{"compound": "Ba2CrO4", "space_group": "I4/mmm", "system": "on the lattice of Ba2MoO4", "method": "PBEsol+DMFT", "largest long-lived d-shell local moment in the paramagnetic state [μB]": 1.970, "maximum instantaneous local moment of a d shell [μB]": 2.355, "quasiparticle mass enhancement factor m*/mb": 3.793}
{"compound": "trigonal BaCd2LaSn2", "space_group": "No. 164", "method": "WC", "density of states within about 0.2 eV of the Fermi energy [states/eV per atom]": 0.503}
{"compound": "monoclinic Al2C3GaZr6", "space_group": "No. 12", "method": "r2SCAN", "density of states within about 0.4 eV of the Fermi energy [states/eV per atom]": 0.352}
{"compound": "tetragonal PtRuW2", "space_group": "No. 139", "method": "r²SCAN+SOC", "calculated band gap [eV]": 0.0}
{"compound": "cinnabar-type HgSe", "space_group": "P3221", "method": "r2SCAN", "elastic tensor component C33 [GPa]": 39.24, "elastic tensor component C44 [GPa]": 15.30, "νH": 0.229, "longitudinal wave velocity of the polycrystalline aggregate [km s⁻¹]": 1.909, "transverse elastic wave velocity in the polycrystal [km s⁻¹]": 1.131, "ΘD (elastic) [K]": 123.1, "experimental value": "HgSe (F-43m): Poisson's ratio 0.361 (isotropic average of measured elastic constants); HgSe (sphalerite, F-43m): Debye temperature 153 K (0 K)"}
{"compound": "orthorhombic aluminum niobate (AlNbO4)", "space_group": "No. 30", "system": "+2.4% [100] uniaxial strain, lateral dimensions fixed", "method": "LDA", "E_strained − E_unstrained [meV per atom]": 6.705, "stress along the uniaxial loading direction (positive for tension) [GPa]": 8.943}
{"compound": "ScBS3", "space_group": "C2/m", "method": "PBEsol", "E_form [eV atom⁻¹]": -1.1}
{"compound": "cubic AuCuMgSn", "space_group": "No. 216", "system": "in the MgNiCuSn lattice", "method": "PET-OMat-S (machine-learned potential)", "remark": "without LO-TO splitting", "highest-frequency Γ mode without LO–TO splitting [cm^-1]": 279}